Formula & Space group & Case & Theory & Remark & Result & experiment \\
\hline
damiaoite (In2Pt) & - & - & DFT-PBE & - & volume 22.8 Å³/atom & volume = 21.48 Å³/atom (diffraction) \\
body-centered cubic aluminum & - & - & DFT (LDA) & doubtful: it includes the strain energy of another functional's geometry & energy relative to the hcp structure 73.58 meV/atom & - \\
CoTi & No. 221 & +0.75% biaxial strain in the (001) plane & MEAM (force field) & - & volume 12.6 Å³/atom & - \\
Zn3BeSe4 & No. 160 & on the lattice of BeZn3S4 & DFT-r2SCAN & - & hole mass (harmonic mean over directions) 0.335 m_e & - \\
YAl3O6 & C2/m & - & GW (G0W0 from PBEsol) & - & calculated band gap 6.83 eV & - \\
diplatinum silicide & No. 62 & - & DFT-PBEsol & - & density 16.02 g/cm³; mean distance to the nearest neighbour 2.360 Å; lattice constant a 6.431 Å; lattice constant b 3.654 Å; lattice constant c 7.382 Å; mean distance from the Pt site to its 13 nearest neighbours 2.841 Å & Pt2Si (α, ZrH2 type, I4/mmm): density = 15.196 g/cm³ (at 34 at.% Si, X-ray density) \\
NaZnAs & P4/nmm & +2.25% biaxial strain in the (001) plane & DFT-r2SCAN & - & lowest optical phonon at the zone centre (negative if imaginary) 65.87 cm⁻¹ & - \\
TiZr2HfO8 & No. 111 & +1.5% biaxial strain in the (001) plane & DFT-PBE & doubtful & hole mass (harmonic mean over directions) 1.691 m_e & - \\